According to BEEF-vdW, B1 sodium hydride has an energy of formation of -0.2 eV/atom. Experimentally, it has a formation enthalpy of -56 kJ/mol (298 K, calorimetry). At the optB88-vdW level, KAg₂PS₄ (space group I4̄2m, #121) shows a lattice constant a of 6.676 Å and a lattice constant c of 8.155 Å. Measurements on KAg2PS4 (I-42m) find a = 6.647, c = 8.169 Å (diffraction). According to HSE06+D3, titanite-type CaSi2O5 (space group C2/c) has a calculated least direct gap of 7.40 eV. At the CAM-B3LYP level, BaV₂O₆·H₂O (space group P2₁2₁2₁, #19) (on the r2SCAN structure) shows a calculated band gap of 7.9 eV. According to revPBE+D3, ferroelectric lithium niobate (space group R3c, #161) has a lattice constant a of 5.121 Å and a lattice constant c of 13.872 Å. Experiment gives it a = 5.147, c = 13.856 Å (298 K, stoichiometric composition, X-ray diffraction). According to HSE06+D3, Ba₃P₃O₁₀Cl (space group Pca2₁, #29) has an energy of formation of -2.9 eV/atom. According to GGA-PBEsol, antifluorite Rb2O (space group Fm-3m) has an energy of formation of -1.0 eV/atom. Experimentally, it has a formation enthalpy of -78.9 kcal/mol (marked doubtful in source). At the LDA level, rock-salt europium sulfide shows a net moment of 3.4 μB/atom. As measured, it has a saturation moment per atom of 3.4 μB (powder, saturation magnetization extrapolated to 0 K). According to vdW-DF2, beta-K2SO4-type thallium selenate has a lattice constant a of 8.176 Å, a lattice constant b of 6.410 Å and a lattice constant c of 11.090 Å. Experimentally, it has a = 7.927, b = 6.086, c = 10.934 Å (291 K, diffraction, on the paper's own axes). According to BEEF-vdW, CsGdHgSe₃ (space group Cmcm, #63) has a spin moment of Gd of 6.88 μB. At the revPBE+D3 level, Ba₂GdInTe₅ (space group Cmc2₁, #36) shows a calculated band gap of 0.7 eV. At the r²SCAN+rVV10 level, PdPb₂ (space group I4/mcm, #140) shows an energy of formation of -0.2 eV/atom.